- strontium peroxide in #15: r2SCAN+rVV10 B_0 53 GPa
- Sn3WO6 in #15: HSE06 hybrid DFT computed E_g 2.79 eV
- Sr2AgAl7 in #99: r2SCAN, from the Fermi surface mean plasma energy ħω_p 3.97 eV
- Cd2GeSe4 in #82: r2SCAN+rVV10 E_f -0.55 eV/atom
- Bi3Al5O12 in #230: HSE06 hybrid DFT computed smallest direct gap 4.62 eV, computed band gap with SOC 3.82 eV, mass per unit volume 6.89 g cm⁻³
- Rh2InTe in P21/c: r2SCAN meta-GGA E_f -0.41 eV/atom
- Ti2CN in #166, S_i defect: r2SCAN meta-GGA volume occupied by a single inserted S atom 22.5 Å³, S-induced change in net cell magnetic moment (one atom added) 0.00 μ_B
- Ag2HgSiSe4 in #31, elements: metals: r2SCAN+rVV10 E_form of the lowest-energy stoichiometric antisite pair 0.08 eV
- Ga2S3 in R-3m: r2SCAN+rVV10 volume 18.9 Å^3/atom; vs experiment: Ga2S3 (Cc): volume = 21.34 Å³/atom (294 K, diffraction)
- TlSnTe2 in P-3m1: r2SCAN+rVV10 B_0 37 GPa
- Mg2SnSe4 in I-4, neutral Se vacancy, Se-rich: r2SCAN+rVV10 formation energy 2.28 eV
- Sc5Si6 in Cmmm, (111) surface: r2SCAN meta-GGA work function 4.12 eV